Formula  Symmetry  System  Theory  Pourbaix decomposition energy at pH 7 and 0 V [eV per atom]  Fraction of non-O, non-H atoms dissolved or released as gas at pH 7 and 0 V [%]  Pilling–Bedworth ratio for the O-containing solids formed at pH 7 and 0 V
Cu4AgZn5  P4/mmm  pH: 7  a Pourbaix diagram (r2SCAN, with tabulated energies of ions and oxides)  0.44  50  0.0
NiRuS4  P21/c, #14  pH: 7  a Pourbaix diagram (r2SCAN, with tabulated energies of ions and oxides)  0.06  17  0.0